Computed values

hexagonal ReB2 in P63/mmc was studied in PBE, where its mean atomic volume equals 9.2 Å³ per atom. Experimentally, it has a volume of 9.08 Å³/atom (diffraction).